formula & space group & case & observed & theory & remark & result \\
\hline
HfO$_{6}$SnSr$_{2}$ & P4/mmm, tetragonal & - & - & GGA-PBEsol & doubtful & orientationally averaged effective hole mass (harmonic average) 1.321 m_0 \\
Co$_{2}$FePd & P2$_{1}$/m, monoclinic & - & - & MACE-MPA-0 (machine-learned potential) & - & formation energy from the elements 0.06 eV atom⁻¹ \\
AlCr$_{4}$CuTe$_{8}$ & F-43m, cubic & - & - & MACE-MPA-0 (machine-learned potential) & - & volume 26.5 A^3/atom \\
C$_{2}$SiZr & R3m, rhombohedral & uniaxial strain ∥ [0001]: -0.8% & - & PET-MAD-S 1.6 (machine-learned potential) & - & volume 13.3 A^3/atom \\
A15 Nb3Ge & Pm-3n & - & - & r2SCAN+rVV10 & doubtful: it includes the strain energy of another functional's geometry & formation energy from the elements -0.32 eV atom⁻¹ \\
CrMoN$_{4}$W$_{2}$ & P-3m1, trigonal & uniaxial strain ∥ [0001]: -1% & - & vdW-DF-cx & doubtful & calculated E$_{g}$ 0.00 eV \\
C15 Co$_{2}$Nb & Fd-3m, cubic & -3% (001) biaxial strain & - & PET-OMat-S (machine-learned potential) & - & E$_{strained}$ − E$_{unstrained}$ 27.12 meV per atom; average of the two in-plane principal stresses (tension taken as positive) -11.97 GPa \\
C$_{2}$N$_{3}$Nb$_{5}$ & R-3m, rhombohedral & - & - & PET-MAD-S 1.6 (machine-learned potential) & - & incompressibility 264 GPa \\
NiAs-type NbS & P63/mmc & +1% biaxial strain in the (0001) plane & - & r²SCAN & - & N(E) within ~0.2 eV of E$_{F}$ 0.650 states/eV per atom; mean Fermi speed 5.367 10⁵ m/s; E$_{strained}$ − E$_{unstrained}$ 2.211 meV per atom; average of the two in-plane principal stresses (tension taken as positive) 2.768 GPa \\
C$_{6}$Ta$_{2}$W$_{3}$Zr & Cm, monoclinic & uniaxial strain ∥ [010]: -0.8% & - & GGA-PBE & - & volume 11.1 A^3/atom \\
HfOS (hafnium oxysulfide) & P2$_{1}$3, cubic & - & - & GGA-PBEsol & - & ε$_{s}$ 15.9 \\
AuZr$_{2}$ & I4/mmm, tetragonal & - & - & r²SCAN & without LO-TO splitting & highest-frequency Γ mode without LO–TO splitting 217 1/cm \\
HfNbV$_{2}$O$_{8}$ & P2, #3 & - & - & PET-OMat-S (machine-learned potential) & - & lowest zone-centre optic mode frequency (negative when imaginary) -117.5 1/cm \\
zinc-blende cadmium selenide & - & -1% (001) biaxial strain & unstrained CdSe (P63mc): volume = 28.05 Å³/atom (diffraction) & bond-order (force field) & - & volume 27.4 A^3/atom \\
bromellite (beryllium oxide) & - & +0.8% (10-10) biaxial strain & - & revPBE+D3(BJ) & doubtful & lowest zone-centre optic mode frequency (negative when imaginary) 285.8 1/cm \\
ZrNiSn (zirconium nickel tin) & P-62m, hexagonal & - & - & SevenNet-0 (machine-learned potential) & - & formation energy from the elements -0.60 eV atom⁻¹ \\
AlIn$_{3}$O$_{6}$ & R3, rhombohedral & - & - & GGA-PBEsol & doubtful: it includes the strain energy of another functional's geometry & formation energy from the elements -1.98 eV atom⁻¹ \\
MnCl$_{2}$ (manganese(II) chloride) & Fm-3m, cubic & - & - & HSE & not the ground state & calculated E$_{g}$ 4.01 eV \\
Ge$_{8}$Mo$_{3}$Ti & Pm, monoclinic & - & - & GGA-PBE & - & N(E) within ~0.4 eV of E$_{F}$ 0.361 states/eV per atom \\
AlGa$_{7}$Sb$_{8}$ & Pmm2, orthorhombic & -0.8% (001) biaxial strain & - & GGA-PBEsol & - & lattice parameter a 4.299 angstrom; b 8.600 angstrom; c-axis lattice parameter 12.29 angstrom; ρ 5.444 g/cc; average nearest-neighbor distance 2.640 angstrom; shortest Sb–X distance (X in the first shell) 2.637 angstrom \\
SnGeS4 & P-3m1 & - & - & rev-vdW-DF2 & - & orientationally averaged effective hole mass (harmonic average) 0.922 m_0 \\
GeO$_{6}$Zr$_{2}$ & C222, orthorhombic & - & - & SevenNet-0 (machine-learned potential) & without LO-TO splitting & highest-frequency Γ mode without LO–TO splitting 943 1/cm \\
BiSbTe$_{3}$ & - & 2D sheet & - & DFT-LDA & - & EA 4.51 eV \\
HfTi3O8 & C2/m & - & - & PET-OMAD-S (machine-learned potential) & - & volume 10.8 A^3/atom \\
TaTe$_{2}$ (tantalum ditelluride) & Pa-3, cubic & - & TaTe2 (C2/m): volume = 26.32 Å³/atom (diffraction) & PET-OMat-S (machine-learned potential) & - & volume 27.4 A^3/atom \\
SnGe & R-3m & -3% biaxial strain in the (11-20) plane & - & GFN1-xTB (tight binding) & - & volume 28.0 A^3/atom \\
CGe$_{5}$HfSi$_{5}$ & Cm, monoclinic & - & - & PET-OMAD-S (machine-learned potential) & - & volume 20.0 A^3/atom \\
BrCdI & - & 2D sheet, -0.8% in-plane biaxial strain & - & WC & - & calculated smallest direct gap 2.773 eV \\
GaIn$_{3}$P$_{4}$ & P-43m, cubic & - & - & PET-OMAD-S (machine-learned potential) & - & Vickers hardness (empirical model) 4.856 GPa; polycrystalline P-wave velocity 4.864 km/s; polycrystalline shear wave velocity 2.630 km/s; θ$_{D}$ from elastic constants 302.9 K \\
Cl$_{3}$I$_{3}$Rb$_{2}$Sn$_{2}$ & Pmmm, orthorhombic & - & - & GGA-PBEsol & - & volume 39.9 A^3/atom \\
ReTe2 & Pnma & - & - & SevenNet-0 (machine-learned potential) & doubtful: it includes the strain energy of another functional's geometry & formation energy from the elements -0.11 eV atom⁻¹ \\
InS (indium monosulfide) & - & 2D sheet & - & r²SCAN & - & electron effective mass m* 0.38 m_0 \\